Simulation summary

- TiPt3Si4 [Pm]: r²SCAN volume 15.3 Å³/atom
- CoF2 [No. 136], -1.6% (001) biaxial strain: PBEsol volume 11.1 Å³/atom; vs experimental value: unstrained CoF2 (P42/mnm): volume 11.69 Å³/atom (diffraction)